First-principles data

r2SCAN predicts that substitutional In on the Sn site in Ge₅Sn [I4̄m2] (site fraction 1/5) has a density of states within about 0.4 eV of the Fermi energy of 0.127 states/eV per atom.
PBEsol predicts that a neutral vacancy on the Cu sublattice in L11 PtCu (supercell of 32 atoms) has a density of states within about 0.4 eV of the Fermi energy of 0.555 states/eV per atom.
AM05 gives Hf3Zr2N5 [Immm] a density of states within about 0.4 eV of the Fermi energy of 0.298 states/eV per atom.
PBE gives PdAu [R3̄m] (remark: doubtful) a density of states within about 0.4 eV of the Fermi energy of 0.662 states/eV per atom.
LDA gives a neutral vacancy on the Si sublattice (8-fold site) in C49 titanium disilicide (supercell of 30 atoms) a density of states within about 0.4 eV of the Fermi energy of 0.328 states/eV per atom.
r2SCAN predicts that ThCr2Si2-type LaCo₂P₂ has a density of states within about 0.4 eV of the Fermi energy of 0.615 states/eV per atom, a spin polarization around the Fermi energy of 27.42 % and a maximum local spin moment of 0.552 μ_B. Measurements on it find an ordered moment of 0.44 μB (tetragonal ThCr2Si2-type, for Co, neutron powder diffraction).
PBEsol gives a neutral Sb self-interstitial in CuPt-ordered Ga₂AsSb (supercell of 28 atoms) a density of states within about 0.4 eV of the Fermi energy of 0.130 states/eV per atom.
PBEsol predicts that a neutral vacancy on the C sublattice (next to 6 Zr) in HfZr₃C₄ [P4/mmm] (supercell of 32 atoms) has a density of states within about 0.4 eV of the Fermi energy of 0.214 states/eV per atom.
r2SCAN gives substitutional As on the P site (3-fold site) in MoNiP [P6̄2m] (doped with 11.1% arsenic) a density of states within about 0.4 eV of the Fermi energy of 0.628 states/eV per atom.
PBEsol gives Ta₂WMoSi₈ [Cmm2] a density of states within about 0.4 eV of the Fermi energy of 0.248 states/eV per atom.
PBEsol predicts that substitutional Hf on the In site in rock-salt indium nitride [Fm3̄m] (site fraction 1/16) has a density of states within about 0.4 eV of the Fermi energy of 0.058 states/eV per atom.
r2SCAN gives TiNi₂AuZn₂ [P4mm] a density of states within about 0.4 eV of the Fermi energy of 0.636 states/eV per atom and a spin polarization around the Fermi energy of 14.70 %.
optB88-vdW gives a neutral Ti-on-Al antisite (next to 8 Al, 2 Mo and 2 Ti) in Ti3MoAl8 [Amm2] (36-atom cell) a density of states within about 0.4 eV of the Fermi energy of 0.563 states/eV per atom.
PBEsol gives a neutral N vacancy in ZrMoN2 [P-6m2] (36-atom cell) a density of states within about 0.4 eV of the Fermi energy of 0.319 states/eV per atom.
PBE gives a neutral Si vacancy (site 1 of 3) in MoSi3C4 [P3m1] (32-atom cell) a density of states within about 0.4 eV of the Fermi energy of 0.300 states/eV per atom.
PBE predicts that a neutral vacancy on the S sublattice (next to 1 Hf and 2 Ta) in a sheet of HfZrTaS₆ (supercell of 27 atoms) (remark: doubtful) has a density of states within about 0.4 eV of the Fermi energy of 0.332 states/eV per atom.
PBE predicts that LaGdH6 [R-3m] has a density of states within about 0.4 eV of the Fermi energy of 0.127 states/eV per atom, a spin polarization around the Fermi energy of -81.43 % and a maximum local spin moment of 6.722 μ_B.
LDA predicts that vanadium aluminum carbide MAX phase has a density of states within about 0.4 eV of the Fermi energy of 0.547 states/eV per atom.
r2SCAN predicts that Li₂NaPb [Fm3̄m] (remark: doubtful) has a density of states within about 0.4 eV of the Fermi energy of 0.395 states/eV per atom.
optB88-vdW predicts that Ta₂SiC [P4/mmm] has a density of states within about 0.4 eV of the Fermi energy of 0.458 states/eV per atom.
SCAN gives the (010) surface of MnP-type PtGe [Pnma] (7.4 Å film) a density of states within about 0.4 eV of the Fermi energy of 0.438 states/eV per atom.
PBE gives Mg₃ZnIn₂ [P6̄2m] (remark: doubtful) a density of states within about 0.4 eV of the Fermi energy of 0.421 states/eV per atom.
r2SCAN predicts that NbV3O8 [C2/m] has a density of states within about 0.4 eV of the Fermi energy of 0.392 states/eV per atom, a spin polarization around the Fermi energy of 99.75 % and a maximum local spin moment of 1.097 μ_B.
GFN1-xTB (tight binding) gives a neutral W-on-Nb antisite defect (next to 6 Se) in NbWSSe₃ [Pmm2] (supercell of 24 atoms) a density of states within about 0.4 eV of the Fermi energy of 0.479 states/eV per atom.